First-principles data

tantalum oxide dichloride (TaOCl2) in C2/m, no. 12 by HSE06 → computed bandgap 1.84 eV
As4 Ba4 Be1 Hg1 in C2/m, no. 12 by HSE06 → computed bandgap 0.87 eV
Ba1 La1 O6 Ru2 in R32, no. 155 by r2SCAN → computed bandgap 0.00 eV
Ba1 Hg1 Se2 in Pmc2_1, no. 26 by HSEsol → computed bandgap 1.54 eV; vs lab value: band gap 1.56 eV (optical diffuse reflectance spectroscopy)
barium magnesium fluoride (BaMgF4) in Cmc2_1, no. 36 by HSE06 → computed bandgap 9.16 eV; vs lab value: optical gap 9.5 eV (absorption onset from transmission and excitation spectra)
Co1 F3 H4 N1 in I4/mcm, no. 140 by r2SCAN+rVV10 → computed bandgap 1.78 eV
YPt2Sn in Fm-3m by r2SCAN → computed bandgap 0.00 eV
Rb2 Te2 in Immm, no. 71 by HSE06 → computed bandgap 0.84 eV
WMo3Se4I4 in R3m by HSE06 → computed bandgap 1.82 eV
K5 Sb4 in C2/m, no. 12 by r2SCAN → computed bandgap 0.00 eV
Ni2In-type CaH2 in P63/mmc by r2SCAN+rVV10 → computed bandgap 1.08 eV
rubidium aluminum tungstate (RbAlW2O8) in P-1, no. 2 by HSE06 → computed bandgap 5.61 eV
Li2YAgP2 in P3m1 by HSE06 → computed bandgap 0.88 eV
CuZn2GaSe4 in I-4 by HSE06 → computed bandgap 1.68 eV
Li1 O3 Pa1 in R-3, no. 148 by r2SCAN → computed bandgap 3.48 eV
As3 O2 S3 Sb1 in P2_1/m, no. 11 by r2SCAN+D4 → computed bandgap 1.93 eV